Calculated properties

ZrTaSe4 (space group P2/m) / r2SCAN+rVV10 / exfoliation energy: 21.3 meV/Å² / exfoliation energy without the dispersion term: 4.96 meV/Å²
CaAg2Cd9 (space group I41/amd, No. 141) / DFT (r2SCAN) / net moment: 0.00 μB/atom
MoCrB2 (space group Amm2, No. 38), no spin / DFT (r2SCAN) / volume: 9.3 Å³/atom
Ti3RuO8 (space group Immm) / DFT (r2SCAN) / shear modulus: 110 GPa / Young's modulus: 286 GPa
ordered InAs0.75P0.25 (space group Pmm2, No. 25), Cl_i / r2SCAN+rVV10 / volume that one added Cl atom takes up: 34.5 Å³ / change of the cell's net moment with one Cl atom added: 0.00 μB
Fe2Pt3Al (space group Cmmm, No. 65) / DFT (r2SCAN) / largest atomic moment: 3.32 μB / magnetisation: 0.99 T / size of the spin polarisation at Fermi level: 49 % / lead of parallel spins over the best other order: 28 meV per magnetic atom
TlSrVO4 (space group P212121, No. 19) / DFT (r2SCAN) / computed band gap: 3.45 eV
Fe2TeO6 (space group P42/mnm, No. 136) / r2SCANh / volume: 10.7 Å³/atom; vs lab value: volume = 10.69 Å³/atom (diffraction)
RuGa2 (space group Fddd, No. 70) / r2SCAN+rVV10 / net moment: 0.00 μB/atom
Ti4Cu2In5 (space group P2/m, No. 10) / DFT (r2SCAN) / largest atomic moment: 0.66 μB / magnetisation: 0.00 T / size of the spin polarisation at Fermi level: 0.00 % / lead of parallel spins over the best other order: -9 meV per magnetic atom
B6As (space group R-3m) / hybrid DFT (HSE06) / computed least direct gap: 3.55 eV / computed band gap with spin-orbit coupling: 3.40 eV; vs lab value: band gap = 3.47 eV (0 K, photoluminescence at 8-294 K); B6As (R-3m): smallest direct gap = 3.46 eV (film, room-temperature spectroscopic ellipsometry)
Zr2TcCo (space group Fm-3m, No. 225) / DFT (r2SCAN) / energy of formation: -0.39 eV/atom
NiRh2O4 (space group I41md, No. 109) / r2SCAN+U / bulk modulus: 194 GPa
calcite-type TiBO3 (space group R-3c) / r2SCAN+rVV10 / shear modulus: 79 GPa / Young's modulus: 209 GPa
delafossite AgInO2 (space group R-3m, No. 166) / r2SCAN+rVV10 / bulk modulus: 132 GPa
Sr2GaSnN (space group P21/m) / hybrid DFT (HSE06) / computed least direct gap: 0.94 eV / computed band gap with spin-orbit coupling: 0.15 eV